1. Gd6 Mg2 Zn1 in Immm: DFT-PBE E_f -0.10 eV/atom
2. LuAgSn2 in P4/mmm: DFT (r2SCAN) net magnetization 0.00 μB per atom
3. iron(II) oxide in P21/c: r²SCAN+U maximum magnetic moment on an individual atom 3.30 μ_B, net magnetization 0.00 T, energy of the lowest non-ferromagnetic order relative to the ferromagnetic state -82 meV per magnetic atom; vs experiment: FeO (Fm-3m): ordered moment = 4.03 μB (for Fe, for the composition Fe₀.₉₉O, at 8 K, by neutron diffraction, on a powder)
4. Lu3 P3 S2 Zn2 in R3m, non-spin-polarized: r²SCAN+rVV10 E_f -1.45 eV/atom
5. Na5Li(O2)3 in P-62m: DFT (r2SCAN) K0 53 GPa, shear elastic modulus 28 GPa, Young's modulus 71 GPa
6. Cs4AgCl3 in Pm-3m: hybrid DFT (HSE06) computed minimum direct band gap 2.12 eV
7. Li2Co2O5 in P-1: r²SCAN+U cell volume per atom 8.8 Å³ per atom
8. FeO(OH) in Pca21: DFT (r2SCAN) computed energy band gap 1.61 eV
9. K1 Rh1 Te2 in P-3m1: DFT (r2SCAN) computed minimum direct band gap 1.11 eV
10. Gd2 Ge2 H1 Mg1 in P4/mbm: DFT (r2SCAN) maximum magnetic moment on an individual atom 7.07 μ_B, net magnetization 0.00 T, abs((N_↑ − N_↓)/(N_↑ + N_↓)) at EF 0.0 %, energy of the lowest non-ferromagnetic order relative to the ferromagnetic state -35.1 meV per magnetic atom
11. Lu1 O3 Y1 in Cm: DD-r²SCANH with spin-orbit coupling minimum direct energy gap less the fundamental gap with the dielectric-dependent hybrid DD-r²SCANH 0.18 eV
12. perovskite sodium manganese trifluoride: r²SCAN+U+rVV10 cell volume per atom 12.4 Å³ per atom; vs experiment: volume = 12.76 Å³/atom (diffraction)